compound & space group & case & functional & remark & result & measured \\
\hline
I₃PbTl & Pm3̄m & - & MS2 & without LO-TO splitting & highest optical phonon frequency at Γ 82 1/cm & - \\
wurtzite AlAs & P6₃mc & under biaxial strain of +3% in the (0001) plane & GFN1-xTB (tight binding) & - & total energy per atom referenced to zero strain 15.73 meV per atom; mean in-plane stress (negative in compression) 3.661 GPa & - \\
MnSSeZn & R3m & - & r2SCAN meta-GGA & - & highest spin magnetic moment among all atomic sites 4.269 μB & - \\
Pb2SnTiO6 & P4mm & - & r2SCAN+rVV10 & - & c13 91.90 GPa; c33 154.7 GPa; c44 51.13 GPa; isotropic Poisson ratio (VRH) 0.295; polycrystalline P-wave velocity 5.082 km/s; polycrystalline shear wave velocity 2.742 km/s & - \\
Ga2NAs & P3m1 & - & rSCAN & doubtful: it includes the strain energy of another functional's geometry & formation energy -0.2 eV per atom & - \\
β-pyrochlore O₆Os₂Rb & - & under biaxial strain of -2.25% in the (001) plane & DFT (PBEsol) & - & electronic DOS in a window of about ±0.4 eV centered on the Fermi energy 0.597 states/eV per atom; total energy per atom referenced to zero strain 12.21 meV per atom; mean in-plane stress (negative in compression) -5.846 GPa & - \\
Ruddlesden–Popper O₇Sr₃V₂ & - & under uniaxial strain of -2% in the [001] direction & DFT (PBEsol) & - & electronic DOS in a window of about ±0.4 eV centered on the Fermi energy 0.308 states/eV per atom; total energy per atom referenced to zero strain 4.131 meV per atom; axial stress under uniaxial loading (tensile positive) -4.960 GPa & - \\
SSeTi & - & isolated sheet & optB88-vdW & - & electronic DOS in a window of about ±0.2 eV centered on the Fermi energy 0.253 states/eV per atom & - \\
O₆Y₂ZnZr & P2₁/c & - & MACE-MPA-0+D3(BJ) (machine-learned potential) & - & Voigt–Reuss–Hill shear modulus 74.11 GPa; Hill-averaged Young's modulus 193.2 GPa & - \\
Li2AlGa2As & P3m1 & - & RPBE & - & electronic DOS in a window of about ±0.2 eV centered on the Fermi energy 0.196 states/eV per atom & - \\
YC₃O₆H₃ & R3m & - & PET-OMat-S (machine-learned potential) & - & volume per atom 10 Å³/atom & - \\
ilmenite-type ZnSiO3 & R-3 & - & DFT (PBEsol) & doubtful: it includes the strain energy of another functional's geometry & structural energy difference relative to the Ibam form 13.69 meV per atom & - \\
AgCuO & Cmme & - & PBE+D3 & - & lowest zone-centre optic mode frequency (negative when imaginary) 57.59 1/cm & - \\
CsPbI3 & Pm-3m & - & r2SCAN+D3(BJ) & - & incompressibility 18 GPa & CsPbI3 (orthorhombic Pnma): bulk modulus = 27.7 GPa (298 K, synchrotron XRD) \\
ordered InSe₀.₇₅S₀.₂₅ & P3m1 & - & PBEsol0 & - & theoretical energy gap 1.7 eV & - \\
HfS₂Se₂Sn & - & isolated sheet, with the lattice vectors of HfTiS₂Se₂ & DFT (PBEsol) & doubtful & E_vac − EF 5.3 eV & - \\
TiO2(B) & C2/m & - & PET-MAD-S 1.6 (machine-learned potential) & - & volume per atom 12 Å³/atom & TiO2 (P42/mnm): volume = 10.38 Å³/atom (diffraction) \\
MoO₅Re & Cc & - & DFT (PBE) & - & volume per atom 12 Å³/atom & - \\
NiO₁₀Pb₂Zn₇ & P3m1 & - & PBE+U & - & unit cell dimension a 3.365 Å; c 28.26 Å & - \\
CoPd & Pm3̄m & - & revPBE & doubtful: it includes the strain energy of another functional's geometry & structural energy difference relative to the P6̄m2 form 86.01 meV per atom & - \\
O3-NaO₂Rh & - & under biaxial strain of +3% in the (0001) plane & HSE06@PBE & - & theoretical Eg^dir 3.220 eV & unstrained NaO2Rh (R-3m): band gap = 1.8 eV (298 K, UV-vis diffuse reflectance) \\
WMoSe4 & P-6m2 & -2.25% uniaxial strain along [0001] & PBE+D3(BJ) & - & total energy per atom referenced to zero strain 2.511 meV per atom; axial stress under uniaxial loading (tensile positive) -1.797 GPa & - \\
TiSiO4 & P4122 & - & r2SCAN meta-GGA & - & volume per atom 20 Å³/atom & - \\
ZnTe & P6222 & - & PET-MAD-S 1.6+D3(BJ) (machine-learned potential) & - & volume per atom 25 Å³/atom & ZnTe (F-43m): volume = 28.22 Å³/atom (diffraction) \\